At the GGA-PBE level, high-temperature clinoenstatite (MgSiO3) [C2/c] shows a calculated minimum vertical band gap of 4.720 eV. Experimentally, MgSiO3 (enstatite, Pbca) has a band gap of 8.8 eV (300 K, normal-incidence specular reflectance).
According to GGA-PBE, the (11-20) facet of trigonal AlAsInSb [P3m1, no. 156] (13.0 Å thin film) has an IP of 4.89 eV.
At the GLLB-SC level, AlN [Fm-3m] shows a calculated minimum vertical band gap of 7.872 eV. Experiment gives AlN (F-43m) a smallest direct gap of 5.93 eV (film, spectroscopic ellipsometry).
At the GGA-PBEsol level, cubic C3GeSi4 [P-43m, no. 215] shows an energy of mixing ΔE_mix (reference states: SiC and SiGe, both in space group F-43m) of 396.2 meV/atom.